Computed values

[r²SCAN+SOC] InGa3Al2P6 in Cm: theoretical band gap = 1.75 eV
[GGA-PBEsol] intermetallic MoNi₅ in Cmmm, under 8 GPa pressure (remark: without LO-TO splitting): highest zone-center phonon frequency = 294 cm⁻¹
[HSE] Al2TaNbO8 in Imm2: highest zone-centre vibration of the computed cell = 890.4 cm⁻¹, energy of mixing from AlNbO4 and AlTaO4 in the I41md structure = 0.048 meV/atom
[HSE06+D3] SO₂ in Aea2, under 3 GPa pressure: theoretical band gap = 3.93 eV
[r²SCAN] ordered Hf₀.₅Zr₁.₅CAs in P3m1: volume = 16.3 Å³ per atom
[PET-OMAD-S (machine-learned potential)] ZrAuGe (zirconium gold germanide) in P6̄m2: shear modulus (Hill average) = 46.38 GPa, Young's modulus (Hill average) = 124.7 GPa, elastic constant C11 = 220.3 GPa, elastic constant C12 = 149.3 GPa, elastic constant C13 = 96.16 GPa, elastic constant C33 = 141.8 GPa
[GGA-PBEsol] intermetallic TiAu₄ in I4/m, +0.8% (110) biaxial strain (remark: without LO-TO splitting): highest zone-center phonon frequency = 204 cm⁻¹
[PET-OMAD-S+D3(BJ) (machine-learned potential)] cinnabar (HgS): volume = 21.5 Å³ per atom [experiment: volume = 23.55 Å³/atom (diffraction)]
[GGA-PBEsol] ZrSn₂S₃Se₃ in P3m1: theoretical band gap = 0.43 eV
[PET-MAD-S 1.6 (machine-learned potential)] ordered Sc₀.₄Ga₀.₂Al₀.₄N in R3̄m: shear modulus (Hill average) = 164.8 GPa, Young's modulus (Hill average) = 399.6 GPa, elastic constant C11 = 478.4 GPa, elastic constant C12 = 129.4 GPa, elastic constant C13 = 83.17 GPa, elastic constant C33 = 539.7 GPa
[HSE] Sr2AlTaO6 in I4/m: bulk modulus = 187 GPa
[GGA-PBEsol] TaMoRu3Pt3 in P-6m2: resistivity at 300 K = 20.4 μΩ cm
[PET-OMat-S (machine-learned potential)] Zn2GeSiN4 in I-42m: formation energy = -0.48 eV per atom
[GGA-PBEsol] LaInTe₂ (lanthanum indium telluride) in R3m (remark: doubtful): static dielectric constant = 27.4
[LAK] YBiO3 in R3c: volume = 16.5 Å³ per atom
[HSE] RbAu₂AsSe₄ in I222, under 1.5 GPa pressure: theoretical band gap = 1.28 eV
[GGA-PBEsol] K₂NaNbO₈ (potassium sodium niobium oxide) in I4̄2m: volume = 13.9 Å³ per atom
[GGA-PBEsol] K₂PbF₂Cl₂ in I4/mmm: volume = 26.3 Å³ per atom
[PET-MAD-S 1.6 (machine-learned potential)] Cu2HgGeTe3Se in Cm: bulk modulus = 52 GPa
[GGA-PBEsol] HfPbO₄ (hafnium lead oxide) in I4₁/a: static dielectric constant = 145.4
[GGA-PBEsol] intermetallic In₂Al in P4/mmm: resistivity times mean free path, ρλ (along c) = 7.484 10⁻¹⁶ Ω m²
[PET-OMat-S (machine-learned potential)] MnP-type PdSi, under uniaxial strain of -1.2% in the [001] direction (remark: without LO-TO splitting): highest zone-center phonon frequency = 364 cm⁻¹
[PET-OMAD-S (machine-learned potential)] Sr₂AlNbO₆ (strontium aluminum niobium oxide) in Fm3̄m, +2% (111) biaxial strain: volume = 12.1 Å³ per atom
[MS1] intermetallic V₂Mo₃ in R3̄m: density of states within about 0.2 eV of the Fermi level = 0.601 states/eV per atom
[r²SCAN] Zn₂TiO₄ (zinc titanium oxide) in P3̄m1: volume = 11.4 Å³ per atom [experiment: Zn2TiO4 (P4322): volume = 10.81 Å³/atom (diffraction)]
[r²SCAN] intermetallic ZnYPd₂ in P4/mmm: density = 8.628 g/cm³, mean distance to the nearest neighbour = 2.783 Å, lattice constant a = 3.359 Å, lattice constant c = 6.261 Å, mean distance from the Zn site to its 8 nearest neighbours = 2.736 Å
[PET-OMat-S (machine-learned potential)] ordered Zr₂Ge₀.₅Si₀.₅ in I422 (remark: without LO-TO splitting): highest zone-center phonon frequency = 314 cm⁻¹
[GGA-PBEsol] FeCo₂AlC (iron cobalt aluminum carbide) in P4/mmm, biaxially strained by +2% in the (100) plane, cell otherwise fixed: density of states within about 0.2 eV of the Fermi level = 0.653 states/eV per atom, spin polarisation near the Fermi level = -30.58 %, largest spin moment on one atom = 0.529 μB, energy relative to the unstrained cell = 14.85 meV/atom, mean in-plane stress, positive in tension = 11.36 GPa
[r²SCAN] half-Heusler LiMgP: volume = 17.8 Å³ per atom
[LDA+SOC] ordered TlGaSe₁.₅Te₀.₅ in R3m: formation energy = -0.26 eV per atom
[GGA-PBEsol] Sr₃ZnO₄ (strontium zinc oxide) in I4̄2m: theoretical smallest direct gap = 2.468 eV
[HSE06+D3] ordered GaTeBr₀.₅I₀.₅ in Cm: volume = 35.8 Å³ per atom